Computed values

According to DFT-PBE, ZrWC2 in P-6m2, No. 187 ((0001) biaxial strain, ε = +1.2%) has a density of states within about 0.2 eV of the Fermi energy of 0.633 states/eV per atom and an average Fermi velocity of 2.994 10⁵ m/s. At the DFT (LDA) level, PbSnBi2 in P3m1, No. 156 ((0001) biaxial strain, ε = -0.75%) shows a density of states within about 0.2 eV of the Fermi energy of 0.303 states/eV per atom. At the SCAN level, Ba2HfZrO6 in P4/mmm, No. 123 ((110) biaxial strain, ε = -2.4%) shows a hole eff. mass (directional harmonic avg.) of 1.274 m₀, an energy difference ΔE with respect to the unstrained lattice of 19.99 meV per atom and a ⟨σ_∥⟩ (tension positive) of -9.218 GPa. According to TPSS, cubic perovskite CsCaBr3 in Pm-3m has a conduction-band effective mass of 0.34 m₀. At the MACE-MPA-0+D3(BJ) (machine-learned potential) level, SnSSe in P2/m, No. 10 (uniaxial strain ε = +1% along [001]) (remark: without LO-TO splitting) shows a highest phonon wavenumber at q = 0 (without LO–TO splitting) of 290 cm⁻¹. According to DFT (LDA), Pd3Sn in Pmmn, No. 59 has a density of states within about 0.2 eV of the Fermi energy of 0.371 states/eV per atom. According to PET-OMat-S (machine-learned potential), MnFePd3Pt3 in Amm2 (remark: without LO-TO splitting) has a highest phonon wavenumber at q = 0 (without LO–TO splitting) of 208 cm⁻¹. At the DFT-r2SCAN level, CdCrTe2 in R3m, No. 160 shows an enthalpy of formation of -0.35 eV/atom. According to DFT-PBEsol, Rb3As5O9 in P31m, No. 157 (constrained to the Cs3As5O9 lattice) (remark: without LO-TO splitting) has a highest phonon wavenumber at q = 0 (without LO–TO splitting) of 831 cm⁻¹. According to WC, Rb2TaNbO6 in P4/mmm, No. 123 (remark: doubtful) has a conduction-band effective mass of 0.40 m₀. At the PET-MAD-S 1.6 (machine-learned potential) level, WNb3Si4 in Pm, No. 6 (remark: doubtful: it relaxed to a cell whose proportions differ from the given one's by over 8%) shows a compression modulus of 199 GPa. According to DFT-r2SCAN, HfTiO4 in Pmmm (-3.6% uniaxial strain along [100]) has an a-axis lattice constant of 2.987 angstrom, a cell parameter along the b axis of 6.726 angstrom, a c-axis length of 6.764 angstrom, a mass density of 7.097 g/cm^3, an average nearest-neighbor distance ⟨d_NN⟩ of 1.987 angstrom and a shortest bond length from Ti to its first coordination sphere of 1.956 angstrom. In experiments on unstrained HfTiO4 (Pbcn), the density is 7.21 g/cm³. According to DFT-r2SCAN, Sn2HfTiO6 in I4mm, No. 107 (constrained to the Ge2HfTiO6 lattice) has a calculated band gap of 1.71 eV. At the GFN1-xTB (tight binding) level, W3MoSSe7 in P3m1, No. 156 ((0001) biaxial strain, ε = +2%) shows an average volume per atom of 19.4 Å^3/atom. At the r2SCAN+rVV10 level, low clinoenstatite magnesium metasilicate shows a conduction-band effective mass of 0.43 m₀. At the MACE-MPA-0 (machine-learned potential) level, TiWN2 in P4/mmm shows an average volume per atom of 9.8 Å^3/atom. At the DFT-PBEsol level, NaCd3 in Pm-3m, No. 221 shows an average volume per atom of 22.0 Å^3/atom. At the DFT-PBEsol level, SiGe in Pmma shows a lowest optical phonon frequency at Γ (imaginary shown as negative) of 92.44 cm⁻¹. According to rev-vdW-DF2, PbCdS2 in Cm has an enthalpy of formation of -0.50 eV/atom. At the DFT (LDA) level, a nanosheet of Bi2AsSb3Se4Te5 (+2.4% uniaxial strain along the shortest lattice vector, other dimensions fixed) shows an energy difference ΔE with respect to the unstrained lattice of 3.652 meV per atom and a uniaxial stress (tension positive) of 1.645 N/m. At the MACE-MPA-0 (machine-learned potential) level, Ag5InSbO6 in P312, No. 149 shows an average volume per atom of 14.7 Å^3/atom. According to DFT-PBE, ZrMn6Al3As3 in P-6m2, No. 187 ((0001) biaxial strain, ε = +4.5%) has a density of states within about 0.4 eV of the Fermi energy of 0.556 states/eV per atom, a spin polarization near E_F of -5.40 % and a largest atomic spin magnetic moment of 2.080 Bohr magnetons. At the SCAN level, Al4SbAs3 in P-43m, No. 215 shows a lowest optical phonon frequency at Γ (imaginary shown as negative) of 91.90 cm⁻¹. At the DFT-PBE level, Er2Fe2GeSe8 in Cmc2_1, No. 36 shows an enthalpy of formation of -1.03 eV/atom. At the DFT-PBE level, Ta (tantalum) in Im-3m, No. 229 shows an a-axis lattice constant of 3.320 angstrom, a mass density of 16.43 g/cm^3 and an average nearest-neighbor distance ⟨d_NN⟩ of 2.875 angstrom. In experiments on Ta (Im-3m), a = 3.298 Å (cI2) and the density is 16.69 g/cm³ (given as specific gravity). According to PBE+U, Mn2AsPO8 in Pc has an average volume per atom of 16.4 Å^3/atom. At the PBE+D3(BJ) level, AlB5N3P3 in Amm2, No. 38 (at 1.5 gigapascals) shows an average volume per atom of 11.4 Å^3/atom. According to DFT-PBEsol, SnSiO4 in I4_1md, No. 109 has a hole eff. mass (directional harmonic avg.) of 1.363 m₀. At the PET-OMat-S (machine-learned potential) level, Cd3Hg3Zn2Se8 in Cmm2, No. 35 shows an enthalpy of formation of -0.47 eV/atom. At the RPBE level, γ′-Fe4C (uniaxial strain ε = +1.5% along [111]) shows a total magnetic moment per atom of 1.64 Bohr magnetons per atom. According to DFT-HSE06, FeSi-type ruthenium monosilicide has a calculated minimum vertical band gap of 0.956 eV. As measured, it has a band gap of 0.26 eV (electrical transport). At the MACE-MPA-0 (machine-learned potential) level, RhCuAl4 in I422, No. 97 (uniaxial strain ε = +1% along [110]) shows an energy difference ΔE with respect to the unstrained lattice of 0.819 meV per atom and a uniaxial stress (tension positive) of 1.726 GPa.